PBEsol gives hexagonal NbSe (P-6m2) a room-temperature resistivity of 20.9 micro-ohm cm.
rev-vdW-DF2, at 0 K, by one route predicts that monoclinic F24Ge2Sn4Ti3 (C2) has a P_s of 40.6 μC cm⁻².
r2SCAN predicts that Li2Zn2TlP3 (Imm2) has a V/N of 18.4 Å3/atom.
PBE, from the Fermi surface predicts that orthorhombic Pd2RuTa2 (Immm) has a direction-averaged plasma frequency of 4.57 eV.
r²SCAN, of the electrons alone, at long wavelengths predicts that orthorhombic Cl2HgLi2O (Cmc21) has a Δn of 0.176 and a refractive index n of 1.774.
PBE0 gives CsBiAsF7 (P1) a formation energy of -2.47 eV/atom.
r2SCAN gives orthorhombic AuK2P (Cmcm) an ε_∞ (r2SCAN) of 6.30.
r²SCAN+D4 gives monoclinic Br2GeH3N (Cm) a V/N of 18.9 Å3/atom.
r2SCAN predicts that LiTlSe (P4/nmm) has an ε_s of 46.2.
r²SCAN+rVV10 gives monoclinic FH5O2 (P21) a theoretical VBM–CBM gap of 6.56 eV.
r²SCAN+rVV10 predicts that rhombohedral GeSe has a theoretical VBM–CBM gap of 0.48 eV. When GeSe (Pnma) is measured, the band gap is 1.13 eV (single crystal, room-temperature absorption).
r2SCAN gives CdSnP2Se6 (P21) a formation energy of -0.32 eV/atom.
r2SCAN predicts that orthorhombic CoH5NaRb (Pmmm) has a highest Γ-point phonon frequency without LO–TO splitting of 1815 cm^-1, a ν (strongest IR line) of 1319 cm^-1, a fraction of the total IR intensity in the strongest line of 57 %, an integrated molar absorption coefficient of the strongest IR line of 6378 km/mol per formula unit and a volume-normalised total infrared band strength of 108.89 km/mol per Å³.
optB86b-vdW gives FTl-I (P4/nmm) an E_exfol of 19.0 meV/Å^2.
DD-r²SCANH with spin-orbit coupling gives tetragonal Cu2NaNbS4 (P-42m) a DD-r²SCANH E_g(min. direct) − E_g(fundamental) of 0.23 eV.
r²SCAN+rVV10 predicts that cubic Ba3Cl3Sb (Pm-3m) has a theoretical VBM–CBM gap of 1.21 eV.
r2SCAN gives zinc-blende ZnSe (F-43m) a DOS effective mass of electrons m_de of 0.129 m_0, an electron effective mass in the lightest direction of 0.134 m_0, a m*_e along the heaviest axis of 0.134 m_0, an energy of the next band above the CBM at the same k-point, relative to the CBM of 4.45 eV, a m*_DOS,h of 1.967 m_0 and an effective hole mass m_h* along the direction of smallest mass of 0.652 m_0. Experimentally, it has an electron mass of 0.14 m_e (zincblende) and a hole mass of 0.6 m_e (zincblende).
PBEsol with the coupling to phonons predicts that L12 YPt3 (Pm-3m) has an electronic heat capacity coefficient γ_el of 10.09 mJ/(mol K²).
r2SCAN predicts that hexagonal GeLiY (P-62m) has a V/N of 20.5 Å3/atom.
r2SCAN predicts that tetragonal Ag4Mg (I4/m) has a formation energy of -0.10 eV/atom.
r²SCAN+rVV10 predicts that monoclinic O3TlV (Cm) has an ε_s of 28.5.
r2SCAN predicts that tetragonal H2NaPd3 (P4/mmm) has a room-temperature resistivity of 18.1 micro-ohm cm.
r2SCAN gives tetragonal NiSi2YbZn (I-4m2) a V/N of 15.6 Å3/atom.
r²SCAN+D4 gives CuZnSeBr (Pmmn) a minimum splitting between the top two valence bands near the VBM of 0.63 eV, an effective hole mass m_h* along the direction of smallest mass of 0.33 m_0, a separation ΔE between the top valence band and the next lower band at the hole band edge of 0.73 eV and an electron effective mass averaged in the layer plane of 0.17 m_0.